According to DFT (r2SCAN), Cd substituting for Mg in Mg4CuGa (I422) (1 in 16) has a unit-cell edge length a of 6.656 Å, a c-axis length of 5.095 Å, a mean dopant–neighbour distance over the 15 closest atoms of 3.189 Å and a change in cell volume per atom of -0.321 %.
At the vdW-DF3-opt2 level, Ge₇C₅ (Cm, monoclinic) (remark: doubtful) shows an electronic density of states near the Fermi level (within about 0.4 eV) of 0.130 states/eV per atom.
At the hybrid DFT (HSE06) level, a Se atom occupying a Bi lattice site (site 2 of 2) in BaBiO₃ (barium bismuthate) (R3, rhombohedral) (on 1 of 8 sublattice sites) shows a calculated maximum bandgap in the neighbourhood of the Fermi energy of 1.333 eV and a largest local magnetic moment (spin contribution) of 0.146 μB.
At the rVV10 level, a two-dimensional crystal of ReOF₂ (C2/m, monoclinic) (layer count 1) shows an electronic density of states near the Fermi level (within about 0.2 eV) of 0.233 states/eV per atom.
At the DFT-PBEsol level, GdLaO₂ (R3̄m, rhombohedral) shows a magnetic moment per atom of 1.69 Bohr magnetons per atom.
According to AK13, a neutral S vacancy (site 2 of 2) in ordered CdS₀.₄Se₀.₆ (Cm, monoclinic) (30 atoms per supercell) has a calculated maximum bandgap in the neighbourhood of the Fermi energy of 1.933 eV and a calculated ε(lowest unoccupied) − ε(highest occupied) of 1.933 eV.
At the MACE-MPA-0 (machine-learned potential) level, MgZrIrIn (F4̄3m, cubic) shows a V/N of 18.2 Å³/atom.
According to DFT-PBEsol, BaCoO3 (Cmcm) has an electronic density of states near the Fermi level (within about 0.2 eV) of 0.710 states/eV per atom, a spin polarization P close to the Fermi level of -74.86 % and a largest local magnetic moment (spin contribution) of 0.678 μB. In experiments on BaCoO3 (hexagonal, chains of face-sharing CoO6 octahedra, P63/mmc), the ordered moment is 0.53 μB (for Co, neutron powder diffraction).
According to DFT-PBEsol, D019 MoIr₃(0001) (4.4 Å thin film) has a specific surface energy of 2.82 J/m².
According to vdW-DF-C09, BiAsSe3 (R3m) (remark: doubtful: the gap is so narrow that the bands may be inverted) has a reciprocal of the direction-averaged inverse hole effective mass of 0.327 m₀.
According to DFT-PBEsol, a neutral native Ti interstitial in Ti₅Pd (P4/mmm, tetragonal) (24 atoms per supercell) has an electronic density of states near the Fermi level (within about 0.4 eV) of 1.129 states/eV per atom.
At the DFT (r2SCAN) level, neutral antisite Pd on the Au sublattice in Fe₂Pd₅Au (Pbam, orthorhombic) (32 atoms per supercell) shows a mean outward displacement of first-shell atoms from the defect site of -0.027 Å and a maximum host-atom displacement of 0.057 Å.
At the HSE12s level, Fe₂Pd₄SeS₃ (Cm, monoclinic) shows a calculated bandgap energy of 0.00 eV.
According to hybrid DFT (HSE06), FePd₂Ni₆(100) (C2/m, monoclinic) (10.2 Å thin film) (remark: doubtful: it includes the strain energy of another functional's geometry) has a specific surface energy of 1.74 J/m².
At the MACE-MPA-0 (machine-learned potential) level, Ru₂Ir₂Co(112̄0) (R3m, rhombohedral) (8.0 Å thin film) shows a specific surface energy of 2.72 J/m².
At the DFT (LDA) level, CaSn₂Te₃(010) (Immm, orthorhombic) (9.4 Å thin film) (remark: doubtful: it includes the strain energy of another functional's geometry) shows a specific surface energy of 0.39 J/m².
According to PET-OMAD-S (machine-learned potential), AuGaSe₂ (I4̄2m, tetragonal) has a wavenumber of the lowest-lying optical phonon at the Brillouin zone centre (negative if imaginary) of 45.09 cm^-1.
According to DFT-PBEsol, Mg₆STe₃Se₂ (C2/m, monoclinic) has a bulk modulus K of 56 GPa.
At the rev-vdW-DF2 level, a two-dimensional crystal of HfSTe shows an electron affinity (EA) of 5.02 eV.
According to PET-OMAD-S (machine-learned potential), Au₂In (Cmc2₁, orthorhombic) has a formation energy per atom of -0.15 eV per atom.
At the PBEsol+D3(BJ) level, BeCd₃Te₃Se (R3m, rhombohedral) (remark: doubtful: it includes the strain energy of another functional's geometry) shows an enthalpy of mixing ΔH_mix from the P4̄3m end members BeCd₃Se₄ and BeCd₃Te₄ of 13.11 meV per atom.
At the DFT-PBEsol level, a neutral Mn vacancy in MnWN₂ (P6₃/mmc, hexagonal) (32 atoms per supercell) shows a mean outward displacement of first-shell atoms from the defect site of 0.044 Å and a maximum host-atom displacement of 0.096 Å.
At the DFT (r2SCAN) level, a neutral Nb vacancy (site 1 of 3) in NbVC (P3m1, trigonal) (36 atoms per supercell) shows an electronic density of states near the Fermi level (within about 0.4 eV) of 0.574 states/eV per atom.
According to r2SCAN+D3(BJ), Cs2PtCl2Br2 (Pmm2) has a calculated bandgap energy of 2.16 eV.
At the DFT-PBEsol level, Cs₂KI₃(112̄0) (P3̄m1, trigonal) (5.2 Å thin film) shows an electron affinity (EA) of 1.58 eV.
According to hybrid DFT (HSE06), a Cu atom occupying a Pd lattice site (site 2 of 4) in PtPd₉Au₂ (P4/mmm, tetragonal) (on 1 of 18 sublattice sites) (remark: doubtful: the cells may differ in a second way, such as a distortion that only some of them made, so their differences needn't come from the stated change) has a ΔE_sub of -0.45 eV.
At the r2SCAN+SOC level, the (001) surface of TaVB3 (Cmcm) (9.1 Å film) shows a calculated bandgap energy of 0.00 eV.
According to PBEsol+SOC, LaRh₆Ge₄ (P6̄m2, hexagonal) has an electronic density of states near the Fermi level (within about 0.4 eV) of 0.412 states/eV per atom.
According to SCAN+rVV10, a neutral Zn vacancy (site 3 of 3) in Mg₂Zn₃Se₃Te₂ (Cm, monoclinic) (supercell size: 30 atoms, reference: pure elements) (remark: doubtful: it includes the strain energy of another functional's geometry) has a formation enthalpy of 3.30 eV.
At the hybrid DFT (HSE06) level, Ge₂Si₇C₃ (Cm, monoclinic) shows a calculated bandgap energy of 0.00 eV.
According to DFT (r2SCAN), YScIn₂N₄(110) (P4mm, tetragonal) (9.4 Å thin film) has a calculated bandgap energy of 1.03 eV.
According to MS-PBEl, ZrIrCoZn(110) (F4̄3m, cubic) (8.7 Å thin film) has an electronic density of states near the Fermi level (within about 0.2 eV) of 0.639 states/eV per atom.